YLuO3 in P3m1, uniaxially strained by +2.4% along [0001] / MACE-MPA-0 (machine-learned potential) / V/N: 13 Å3/atom
TaRuO4 in Cmmm, at the lattice parameters of TaNbO4 / LAK / N(E) within ~0.2 eV of EF: 0.469 states/eV per atom
Mg3CdZn4O8 in Pm, +2.4% biaxial strain in the (001) plane / SevenNet-0 (machine-learned potential) / strain energy Es: 7.528 meV/atom / half-trace of the in-plane stress tensor (compression negative): 3.902 GPa
PbSnI4 in R-3m / rev-vdW-DF2 / ΔHf: -0.9 eV atom⁻¹
HfTi2GeO8 in Cm / DFT (PBE) / V/N: 12 Å3/atom
Ta3Ni20B6 in Fm-3m / DFT (PBE) / a: 10.57 angstrom
InGa3O6 in Cm / DFT (PBE) / V/N: 12 Å3/atom
Gd2Au2GaBi in P-6m2 / SevenNet-0 (machine-learned potential) / V/N: 24 Å3/atom
ordered Ta0.5Nb0.5MoS4 in Pm, uniaxially strained by -2.4% along [010] / rVV10 / N(E) within ~0.4 eV of EF: 0.527 states/eV per atom / strain energy Es: 6.552 meV/atom / uniaxial stress σ (positive in tension): -4.676 GPa
InBr in Cmcm / rev-vdW-DF2 / a: 4.509 angstrom / lattice constant b: 12.34 angstrom / lattice parameter c: 4.629 angstrom / density: 5.021 g cm⁻³ / mean NN distance: 3.034 angstrom / distance from indium to the closest atom in its first coordination shell: 3.034 angstrom; vs experiment: a = 4.46, b = 12.39, c = 4.73 Å (diffraction, on the paper's own axes), density 4.96 g/cm³ (orthorhombic)
NiFe in R-3m / DFT (PBE) / N(E) within ~0.2 eV of EF: 0.904 states/eV per atom / average electron speed at the Fermi level: 3.494 10⁵ m/s / electron spin polarization in an energy window around EF: -60.87 % / highest spin magnetic moment among all atomic sites: 2.526 Bohr magnetons; vs experiment: NiFe (alloy, Fm-3m): ordered moment 2.6 μB (for Fe, neutron diffuse scattering)
MnO2 in P42nm, -1.5% biaxial strain in the (001) plane / PET-OMat-S (machine-learned potential) / strain energy Es: 4.726 meV/atom / half-trace of the in-plane stress tensor (compression negative): -5.324 GPa
ordered Cd0.2Hg0.2Zn0.6Te in Cm, 67% unlike-species pairs, Cm ordering / PET-OMAD-S (machine-learned potential) / V/N: 30 Å3/atom
Al3NPAs in P3m1 / MACE-MPA-0 (machine-learned potential) (remark: without LO-TO splitting) / ω_max(Γ): 656 cm⁻¹
In3P2As in P3m1 / MACE-MPA-0 (machine-learned potential) / V/N: 28 Å3/atom
MnSe in I-4m2, biaxially strained by +1% in the (110) plane / DFT-LDA / max. Γ phonon freq. (computed cell): 251.9 cm⁻¹ / highest spin magnetic moment among all atomic sites: 3.728 Bohr magnetons / strain energy Es: 0.460 meV/atom / half-trace of the in-plane stress tensor (compression negative): 0.348 GPa
IrCoAl4 in P4/mmm / MACE-MPA-0 (machine-learned potential) (remark: without LO-TO splitting) / ω_max(Γ): 365 cm⁻¹
orthorhombic BaCl2 in Pnma, +0.75% biaxial strain in the (100) plane / DFT (PBEsol) / strain energy Es: 0.506 meV/atom / half-trace of the in-plane stress tensor (compression negative): 0.409 GPa
In4PAs2Sb in Pmm2 / PBE+D4 (remark: doubtful: it includes the strain energy of another functional's geometry) / ΔHf: -0.1 eV atom⁻¹
Pd2GaSb in Pmn21 / DFT (PBEsol) / N(E) within ~0.2 eV of EF: 0.278 states/eV per atom
MgCuZn in Imma / DFT (PBEsol) / density: 5.763 g cm⁻³ / mean NN distance: 2.631 angstrom / a: 4.991 angstrom / lattice constant b: 5.037 angstrom / lattice parameter c: 7.026 angstrom / ⟨dNN⟩ (Cu site, 12-fold coordination): 2.714 angstrom
SnMoSe4, two-dimensional structure, uniaxial ΔL/L0 = +0.8% along the in-plane direction orthogonal to a shortest lattice vector / RPBE / E_vac − EF: 5.2 eV
MnFePtNi in Pmmm, biaxially strained by +1.5% in the (001) plane / DFT (PBE) / a: 3.713 angstrom / lattice constant b: 3.835 angstrom / lattice parameter c: 3.719 angstrom / density: 11.43 g cm⁻³ / mean NN distance: 2.628 angstrom / distance from nickel to the closest atom in its first coordination shell: 2.628 angstrom
Pt3Ni4Ge3Si in P3m1, -0.8% biaxial strain in the (0001) plane / DFT (r2SCAN) / a: 3.868 angstrom / lattice parameter c: 12.08 angstrom / density: 11.31 g cm⁻³ / mean NN distance: 2.395 angstrom / distance from nickel to the closest atom in its first coordination shell: 2.270 angstrom / maximum first-shell Ni–neighbour separation r_max: 2.884 angstrom